Calculations on a two-dimensional (2D) nanosheet of InSbS3 (with the lattice vectors of BiSbS3) with HSE (remark: doubtful) yield a conduction band minimum below the vacuum level of 5.26 eV.
Calculations on CeOS (F-43m) with r²SCAN (remark: doubtful) yield a conduction-band effective mass of 3.33 m0.
With MACE-MPA-0 (machine-learned potential), we obtain for NaLaPb2O6 (I-42m) a cell volume per atom of 14.9 Å3/atom.
With DFT-LDA, we obtain for a two-dimensional (2D) nanosheet of Cr3Se4 (+2% uniaxial strain along the shortest lattice vector) a WF of 5.18 eV.
With GGA-PBEsol, we obtain for HfFeSe (F-43m) (+1.2% uniaxial strain along [111]) a cell volume per atom of 15.8 Å3/atom.
With PBE+D3(BJ), we obtain for Cs2Ag2SiGeO6 (C2) a conduction-band effective mass of 0.42 m0.
With GGA-PBEsol, we obtain for AlCu (P-6m2) (uniaxial [1-100] strain of +2%) a cell volume per atom of 13.4 Å3/atom. In the lab, unstrained AlCu (C2/m) shows a volume of 14.03 Å³/atom (diffraction).
Calculations on InGaPSb (P3m1) (under biaxial strain of +2.4% in the (0001) plane, other dimensions fixed) with GGA-PBE yield a min. optical phonon freq. at Γ (imag. as negative) of 44.95 cm⁻¹.